Within PBEsol, hafnium germanate (HfGeO4) [Pmn2_1, orthorhombic] is found to have a m_e* of 0.36 m₀.

O13Pb4Sb2Zr2 [Imm2, orthorhombic] was studied in PET-MAD-S 1.6 (machine-learned potential), where its volume per atom equals 14.6 Å³/atom.

AlCdInO4 [R3m] was studied in PBE, where its volume per atom equals 12.7 Å³/atom.

Hg4TeSe2S [P-42m] was studied in PBEsol, where its formation energy equals -0.16 eV per atom.

alpha-germanium selenide (uniaxially strained by -4.5% along [001]) was studied in PBE0@PBE, where its calculated band gap equals 1.54 eV. Experimentally, unstrained GeSe (Pnma) has a band gap of 1.2 eV (optical).

Within LDA, HfO6Si2 [C222, orthorhombic] is found to have a mass density of 3.639 g/cm3, an average nearest-neighbor distance ⟨d_NN⟩ of 1.653 Å, a cell parameter a of 5.171 Å, a b of 9.783 Å, a unit cell dimension c of 5.966 Å and a ⟨d_NN⟩ (Hf site, 4-fold coordination) of 1.920 Å.

the Mn-Co-Pb-Sn compound MnCo3PbSn3 [R3, rhombohedral] was studied in MACE-MPA-0 (machine-learned potential), where its compression modulus equals 100 GPa.

Within r2SCAN, Cu2MnO4Si [Pc, monoclinic] is found to have a maximum local spin moment of 4.470 Bohr magnetons.

A sheet of AuI was studied in LDA (remark: doubtful), where its m_e* equals 1.51 m₀.

KTaO3 [Pm-3m] (+1.6% biaxial strain in the (001) plane) was studied in PBE, where its average electronic part of the relative permittivity equals 5.419, its orientationally averaged refractive index in the long-wavelength limit equals 2.328 and its birefringence Δn (n_e − n_o) equals -0.015. In the lab, unstrained KTaO3 (Pm-3m) shows an electronic permittivity of 4.592. In the lab, unstrained KTaO3 (cubic perovskite, Pm-3m) shows a refractive index of 2.24 (at 633 nm, 298 K).

Within r2SCAN+rVV10, Pt3NiSe4 [R3m] (on the lattice of Pt3NiTe4) is found to have a D(E) averaged from about 0.2 eV below to about 0.2 eV above E_F of 0.586 states/eV per atom.

ordered In0.5Ga0.5P [P3m1, trigonal] (-0.8% equibiaxial strain in (0001)) was studied in PBE, where its energy difference ΔE with respect to the unstrained lattice equals 1.475 meV per atom and its average in-plane stress (σ_xx + σ_yy)/2 (tensile > 0) equals -1.207 GPa.

luzonite-type In0.25Ga0.75As (-2.4% equibiaxial strain in (001)) was studied in HSE06+D3(BJ)-ATM (remark: doubtful: it includes the strain energy of another functional's geometry), where its energy difference ΔE with respect to the unstrained lattice equals 3.325 meV per atom.

SiC [Imm2] was studied in GFN1-xTB (tight binding), where its volume per atom equals 11.5 Å³/atom. Measurements on SiC (24-layer polytype, R3m) find a volume of 10.37 Å³/atom (diffraction).

titanium dioxide (TiO2) [Fm-3m, cubic] (fixed ZrO2 cell) was studied in BLYP, where its m_e* equals 1.08 m₀. As measured, unstrained TiO2 (anatase, I41/amd) has an electron mass of 1 m_e (single crystal).

GaAlNP [Pmm2] was studied in PBEsol, where its cell parameter a equals 3.488 Å, its b equals 3.530 Å, its unit cell dimension c equals 4.895 Å, its mass density equals 3.903 g/cm3, its average nearest-neighbor distance ⟨d_NN⟩ equals 2.063 Å and its minimum first-shell coordination distance d_min of Ga equals 2.062 Å.